Cd3MnS4 [Pmm2]
functional: PBE
computed band-gap energy: 1.22 eV

SnSi2Ge3 [Cc, No. 9], under biaxial strain of -0.75% in the (001) plane
functional: PBE
computed band-gap energy: 0.39 eV

K5SeCl3 [P-62m, No. 189], fixed K5TeCl3 cell
functional: LDA
computed band-gap energy: 0.79 eV

Al2NP [R3m, No. 160], -2.25% strain applied along the [0001] axis
functional: PBE0
computed band-gap energy: 1.16 eV

HfSn3O8 [C222], on the lattice of HfTi3O8
functional: PBEsol
computed band-gap energy: 3.65 eV

Zn3Cd3STe5 [Pmmm]
functional: PBE
computed band-gap energy: 0.00 eV

strontium manganite [P6_3/mmc, No. 194]
functional: r²SCAN
computed band-gap energy: 1.14 eV
experiment: SrMnO3 (4H hexagonal perovskite, P63/mmc): band gap 2.5 eV (film, UV-Vis transmission)

W2MoO9 [Cmmm, No. 65], under biaxial strain of +2% in the (001) plane
functional: HSE06@PBE
computed band-gap energy: 1.84 eV

ordered W0.5Mo0.5S2, 2D sheet
functional: HSE06@PBE
computed band-gap energy: 2.39 eV

MgZnGeSb2 [P-6m2], at 1 GPa
functional: LAK
computed band-gap energy: 0.00 eV

cubic CsPbF3 [Pm-3m], +1% uniaxial strain along [111], other dimensions held
functional: HSE06@PBE
computed band-gap energy: 3.36 eV

rhombohedral aluminium carbide
functional: HSE06
computed band-gap energy: 2.19 eV
experiment: band gap 3.0 eV (approximate value)